With PET-MAD-S 1.6 (machine-learned potential), we obtain for SnCu2Ca (R-3m) (on the lattice of CaPd2Sn) (remark: without LO-TO splitting) a top optical phonon of 213 cm⁻¹.
With DFT (r2SCAN), we obtain for ZnAg2SiO4 (Pc) (-1% uniaxial strain along [001]) a volume of 13.0 Å³ per atom. In the lab, unstrained ZnAg2SiO4 (Pc) shows a volume of 12.98 Å³/atom (diffraction).